First-principles data

Task: estimate the GW (G₀W₀@PBE) result for MgSnO3 in R-3c.
Answer: computed band gap 3.88 eV
Measurements on MgSnO3 (phase not stated) find an optical gap of 3.38 eV (film, direct allowed, spray-deposited from 1:1 Mg:Sn solution, annealed at 500 C, Tauc plot).

Task: estimate the DFT-HSE06 result for rhombohedral AuSiAs in R3m ([11-20] axis strained uniaxially by +1.5%).
Answer: computed band gap 1.32 eV

Task: estimate the DFT-HSE06 result for monoclinic Ba2BiNbO6 in C2/m ([001] axis strained uniaxially by -0.8%).
Answer: computed band gap 3.11 eV
Measurements on Ba2BiNbO6 (double perovskite, R-3) find a band gap of 2.8 eV (film, 300 K, UV-vis-NIR absorption).

Task: estimate the DFT-HSE06 result for pyrite-type GeN2 (under an applied pressure of 5 GPa).
Answer: computed band gap 4.06 eV